Calculated properties

Compound & Symmetry & Case & Functional & Remark & Result & measured \\
\hline
zircon-type ScVO4 & I41/amd & Pb substituting for Sc, 12.5% Pb & DSH & - & calculated largest gap near E$_F$ 1.834 eV; calculated energy gap between occupied and unoccupied states 1.810 eV; net magnetic moment of the simulation cell (spin only) 1 μ_B; highest spin moment of any atom 0.270 μ_B & undoped ScVO4 (I41/amd): optical gap = 3.49 eV (77 K, lowest band of the luminescence excitation spectrum) \\
YSiO & R-3m & - & HSE06 & - & calculated largest gap near E$_F$ 1.161 eV; calculated energy gap between occupied and unoccupied states 1.161 eV & - \\
Pb2ZrTiO6 & R3m & In substituting for Pb (site 2 of 2), 1 in 8 & r2SCAN & - & calculated largest gap near E$_F$ 0.808 eV; calculated energy gap between occupied and unoccupied states 0.707 eV & - \\
SbS$_2$ & C2/m, no. 12 & Te$_{\mathrm{S}}$ defect (site 1 of 4), 6.25% Te substitution & SCAN0 & doubtful: the cells may differ in a second way, such as a distortion that only some of them made, so their differences needn't come from the stated change & calculated largest gap near E$_F$ 2.442 eV; calculated energy gap between occupied and unoccupied states 2.442 eV & - \\
Pb$_5$SSe$_3$Te & Cm, no. 8 & - & HSE06 & doubtful: the cells may differ in a second way, such as a distortion that only some of them made, so their differences needn't come from the stated change & calculated largest gap near E$_F$ 0.978 eV; calculated energy gap between occupied and unoccupied states 0.978 eV & - \\
BaPtAs$_2$O$_8$ & C2/m, no. 12 & V$_{\mathrm{O}}^{0}$ defect (site 3 of 3), 36-atom supercell & r2SCAN+D3(BJ) & - & calculated largest gap near E$_F$ 1.533 eV; calculated energy gap between occupied and unoccupied states 1.533 eV & - \\
Ti$_{12}$O$_{23}$Cl & Fmm2, no. 42 & - & r2SCAN & - & calculated largest gap near E$_F$ 2.031 eV; calculated energy gap between occupied and unoccupied states 0.000 eV & - \\
ilmenite MgTiO$_3$ & - & Si$_{\mathrm{Mg}}$ defect, 1 in every 8 substituted & MS1 & - & calculated largest gap near E$_F$ 3.387 eV; calculated energy gap between occupied and unoccupied states 0.000 eV & undoped MgTiO3 (geikielite, R-3): band gap = 3.7 eV \\
Cs$_2$CdNiF$_6$ & Fm$\bar{3}$m, no. 225 & Zn$_{\mathrm{Cd}}$ defect, 1 in every 4 substituted & evGW@r2SCAN & not the ground state & calculated largest gap near E$_F$ 7.241 eV; calculated energy gap between occupied and unoccupied states 7.241 eV & - \\
Cd$_2$InAl$_3$O$_8$ & Cm, no. 8 & Ag$_{\mathrm{Cd}}$ defect (site 2 of 2), 1 in every 4 substituted & LDA & doubtful & calculated largest gap near E$_F$ 0.934 eV & - \\
Rb$_2$Sb$_2$SSe$_3$ & P1, no. 1 & Cs$_{\mathrm{Rb}}$ defect (next to 1 S and 5 Se), 1 in every 8 substituted & PBEsol & - & calculated largest gap near E$_F$ 1.401 eV; calculated energy gap between occupied and unoccupied states 1.401 eV & - \\
InSeS & P2$_1$/c, no. 14 & Ga$_{\mathrm{In}}$ defect, 1 in every 8 substituted & M05 & - & calculated largest gap near E$_F$ 3.058 eV; calculated energy gap between occupied and unoccupied states 3.058 eV & - \\